| Compound | Symmetry | Functional | Remark | Calculated band gap [eV] | observed |
|---|---|---|---|---|---|
| TiSnVO6 | P42nm | r2SCAN+U | - | 1.60 | - |
| CdZn3O4 | Pmn2_1, No. 31 | HSE | - | 2.00 | CdZn3O4 (alloy, P63mc): band gap = 2.46 eV (film, near-band-edge luminescence) |
| Na3LaO3 | R-3, No. 148 | HSE | - | 4.33 | - |
| CaPrAlO4 | I4mm | HSE | 4f levels left out | 4.51 | - |